With DFT (PBEsol), we obtain for Cd3Mg5S6Se2 (#156) (remark: doubtful) a direction-averaged optical dielectric constant of 5.134 and a direction-averaged n(0) of 2.266.
With DFT (PBEsol), we obtain for BaPd2Au (R-3m) a ΔH_f of -0.48 eV/atom.
With DD-RSH-CAM, we obtain for NaLiSn2Br6 (#146) a calculated band gap of 4.48 eV.
With DFT (PBEsol), we obtain for In4Br3Cl (Cm) (remark: doubtful) a direction-averaged optical dielectric constant of 8.474 and a direction-averaged n(0) of 2.911.
With DFT-LDA, we obtain for Sc2InTe (#160) a ΔH_f of -0.69 eV/atom.
Calculations on HgPb2I3Cl (Cm) with MACE-MPA-0 (machine-learned potential) yield a VRH shear modulus G of 2.87 GPa, a VRH-averaged elastic modulus E of 7.16 GPa, a highest Gamma-point phonon wavenumber of the calculated cell of 144.7 cm^-1, a Hill-averaged Poisson ratio of 0.248, a longitudinal sound speed in the polycrystalline material of 1.379 km s⁻¹ and a polycrystalline shear wave velocity of 0.798 km s⁻¹.
With r2SCAN meta-GGA, we obtain for RbRhTe2 (#166) a lowest optical phonon frequency at Γ (imaginary shown as negative) of 63.35 cm^-1, an average lattice thermal conductivity at 300 K of 2.878 W/mK, a phonon thermal conductivity perpendicular to the c-axis at 300 K of 3.583 W/mK, a c-axis κ_lat at 300 K of 1.467 W/mK and an orientation-averaged phonon thermal conductivity at 300 K for isotopically pure material of 2.900 W/mK.
With r2SCAN meta-GGA, we obtain for η-AuSn4 (#68) ((010) biaxial strain, ε = -1.6%) a first-shell Sn bond distance (max.) of 3.060 angstrom and a strain perpendicular to the (010) plane of 1.689 %.
With DFT (PBEsol), we obtain for In3BP2Sb2 (#8) a ΔH_f of 0.15 eV/atom.
Calculations on Hf2NbN2 (#166) with OFR2 yield a ΔH_f of -1.37 eV/atom.
Calculations on VMo2S5Se (P3m1) with r2SCAN meta-GGA yield a D(E) averaged from about 0.2 eV below to about 0.2 eV above E_F of 0.133 states/eV per atom, a spin polarisation in the vicinity of the Fermi level of -62.35 % and a maximum site-projected spin moment of 0.944 μB.
With HSE06+D3(BJ), we obtain for GdHAt2 (P63/mmc) (on the lattice of LuHAt2) a maximum site-projected spin moment of 6.912 μB.
Calculations on Y3AlO (#221) with optB86b-vdW yield a ΔH_f of -1.51 eV/atom.
Calculations on CaRh2O6 (#162) with r2SCAN meta-GGA yield a total magnetic moment per atom of 0.44 μB/atom.
With MACE-MPA-0 (machine-learned potential), we obtain for MoNi3 (#223) (remark: without LO-TO splitting) a highest phonon wavenumber at q = 0 (without LO–TO splitting) of 366 cm^-1.
Calculations on Na2PbGeTe3Se (#8) with r2SCAN meta-GGA yield a directionally averaged hole effective mass (harmonic mean) of 0.503 mₑ, a highest Gamma-point phonon wavenumber of the calculated cell of 259.3 cm^-1 and a mixing energy relative to Na2PbGeSe4 and Na2PbGeTe4 in the Cm structure of -5.993 meV/atom.
With DFT (PBEsol), we obtain for AlAs (P42/mnm) (-2.4% uniaxial strain along [110]) a lowest optical phonon frequency at Γ (imaginary shown as negative) of 19.62 cm^-1, an average lattice thermal conductivity at 300 K of 20.31 W/mK, a phonon thermal conductivity perpendicular to the c-axis at 300 K of 17.14 W/mK, a c-axis κ_lat at 300 K of 26.65 W/mK and an orientation-averaged phonon thermal conductivity at 300 K for isotopically pure material of 20.31 W/mK. In experiments on unstrained AlAs (F-43m), the thermal conductivity is 91 W/(m K) (300 K, handbook value). In experiments on unstrained AlAs (zincblende, F-43m), the thermal conductivity is 91 W/(m K) (298 K) and the thermal conductivity is 0.91 W/(cm K) (300 K).
With DFT (PBEsol), we obtain for Ir2AuZn3 (#123) a volume per atom of 14.0 Å³/atom.
With r2SCAN meta-GGA, we obtain for Y4AsP2Te (#65) a lowest optical phonon frequency at Γ (imaginary shown as negative) of 91.67 cm^-1.
Calculations on Sn2Ge7Si (#44) with BLYP yield a volume per atom of 27.8 Å³/atom.
Calculations on Nb5Re (#123) with WC yield a D(E) averaged from about 0.4 eV below to about 0.4 eV above E_F of 0.924 states/eV per atom.
With PET-MAD-S 1.6 (machine-learned potential), we obtain for Hf2ZrWN4 (#25) a bulk modulus B_0 of 251 GPa.
Calculations on LaBS3 (#12) with r2SCAN meta-GGA yield a calculated direct gap E_g,dir of 2.313 eV. Experiment gives LaBS3 (Pna21) a band gap of 3.18 eV.
With DFT (PBEsol), we obtain for CdHgZnS3 (Cm) (remark: doubtful) a direction-averaged optical dielectric constant of 7.702, an average lattice thermal conductivity at 300 K of 2.853 W/mK, an orientation-averaged phonon thermal conductivity at 300 K for isotopically pure material of 2.894 W/mK and a direction-averaged n(0) of 2.775.
Calculations on Rb2CaCdF6 (#225) with DFT (PBEsol) yield an ε_s of 17.4.
Calculations on YScGe2 (Amm2) with AM05 yield a ΔH_f of -0.90 eV/atom.
Calculations on CrPd2Ni3P3 (#38) with rMS-RPBEl yield a total magnetic moment per atom of 0.20 μB/atom.
Calculations on HgZnSSe (Cm) with DFT (PBEsol) yield a volume per atom of 23.7 Å³/atom.
Calculations on Hf4ZnSnN2 (P-6m2) with DFT (PBEsol) yield an elastic stiffness constant C33 of 251.9 GPa, an elastic stiffness constant C44 of 103.8 GPa, a Hill-averaged Poisson ratio of 0.254, a longitudinal sound speed in the polycrystalline material of 4.814 km s⁻¹, a polycrystalline shear wave velocity of 2.765 km s⁻¹ and a Debye temperature Θ_D from the average sound velocity of 364.6 K.
Calculations on Ga2Al2PAs3 (#42) ((001) biaxial strain, ε = -1.5%) with r2SCAN meta-GGA yield an a-axis lattice constant of 7.832 angstrom, a lattice constant b of 7.832 angstrom, a lattice constant c of 11.38 angstrom, a mass density of 4.273 g/cm^3, a mean NN distance of 2.395 angstrom and a shortest P nearest-neighbour distance of 2.369 angstrom.
Calculations on CuBaF3 (Pm-3m) with r2SCAN meta-GGA yield a mass density of 5.730 g/cm^3, a mean NN distance of 2.281 angstrom, an a-axis lattice constant of 4.212 angstrom and a mean distance d_avg of the 6 nearest atoms from the Cu site of 2.106 angstrom.
Calculations on InAl4N2As3 (#160) with r2SCAN meta-GGA yield an elastic stiffness constant C33 of 206.2 GPa, an elastic stiffness constant C44 of 37.93 GPa, a Hill-averaged Poisson ratio of 0.344, a Vickers hardness (empirical model) of 4.936 GPa, a longitudinal sound speed in the polycrystalline material of 5.675 km s⁻¹ and a polycrystalline shear wave velocity of 2.770 km s⁻¹.